{"formula": "(30-31)-oriented SrSn3O4 surface", "sg": "P-62c, #190", "xc": "r2SCAN meta-GGA", "remark": "may be polar", "surface energy [J/m²]": 0.57}
{"formula": "Ca4Hf4O11", "sg": "Pm", "xc": "r2SCAN meta-GGA", "formation energy [eV per atom]": -3.47}
{"formula": "BeCN2", "sg": "I-4m2, #119", "case": "Ca_i", "xc": "the study of a defect (r²SCAN, against HSE06's band edges, with one trapped carrier's self-interaction removed)", "defect's formation energy in mid-gap, under the growth that favours it [eV]": 5.57, "interstitial's formation energy in mid-gap, from its element [eV]": 1.65}
{"formula": "Ta4GaC2", "sg": "Cmcm, #63", "case": "F_i", "xc": "r2SCAN meta-GGA", "binding energy of one added F atom [eV]": 0.67, "volume that one added F atom takes up [Å³]": 10.2, "change of the cell's net moment with one F atom added [μB]": 0.00}
{"formula": "(001)-oriented AgHg2GaS4 surface", "sg": "I-42m, #121", "xc": "r2SCAN meta-GGA", "surface energy [J/m²]": 0.18}
{"formula": "(10-10)-oriented PrRhIn surface", "sg": "P-62m, #189", "xc": "r2SCAN meta-GGA", "surface energy [J/m²]": 1.19}
{"formula": "(110)-oriented Sc12Co6In surface", "sg": "Im-3, #204", "xc": "r2SCAN meta-GGA", "remark": "on (110), C next to Co and Sc, H to Co", "barrier to splitting gaseous CH4 in r2SCAN [eV]": 0.397, "barrier to splitting adsorbed CH4 in r2SCAN [eV]": 0.63, "transition-state energy for splitting CH4 in r2SCAN [eV]": 0.40}
{"formula": "(001)-oriented La3Pt4Zn7 surface", "sg": "C2/m, #12", "xc": "r2SCAN meta-GGA", "surface energy [J/m²]": 0.90}
{"formula": "Al2SbAs", "sg": "P-4m2, #115", "case": "Cu_i", "xc": "a hydrogen-like model (on r²SCAN+rVV10's band mass)", "remark": "a hydrogen-like estimate", "defect's donor level by DD-RSH-CAM, below the conduction-band bottom [eV]": 0.02, "defect's deepest level by DD-RSH-CAM, from the nearer band edge [eV]": 0.02}
{"formula": "Ta6Nb", "sg": "R-3", "xc": "RPBE", "remark": "−2.69 eV on another face", "adsorption energy of N by RPBE [eV]": -2.45}
{"formula": "(110)-oriented VCr surface", "sg": "Pm-3m, #221", "case": "nonmagnetic calculation", "xc": "r2SCAN meta-GGA", "work function [eV]": 4.87}
{"formula": "ZnNi7Ge12O32", "sg": "Cm, #8", "xc": "r²SCAN+U", "shear modulus [GPa]": 78, "Young's modulus [GPa]": 202}
{"formula": "Ca2AlVO5", "sg": "Ima2, #46", "xc": "r2SCAN meta-GGA", "volume [Å³ per atom]": 11.9}
{"formula": "Li2GeF6", "sg": "P321, #150", "xc": "r2SCAN meta-GGA", "volume [Å³ per atom]": 10.3, "observed": "volume = 10.48 Å³/atom (diffraction)"}
{"formula": "TaMnAl", "sg": "Cmcm, #63", "xc": "r2SCAN meta-GGA", "shear modulus [GPa]": 114, "Young's modulus [GPa]": 271}
{"formula": "Lu2Sn2O7", "sg": "Fd-3m", "xc": "HSEsol", "calculated band gap [eV]": 4.53}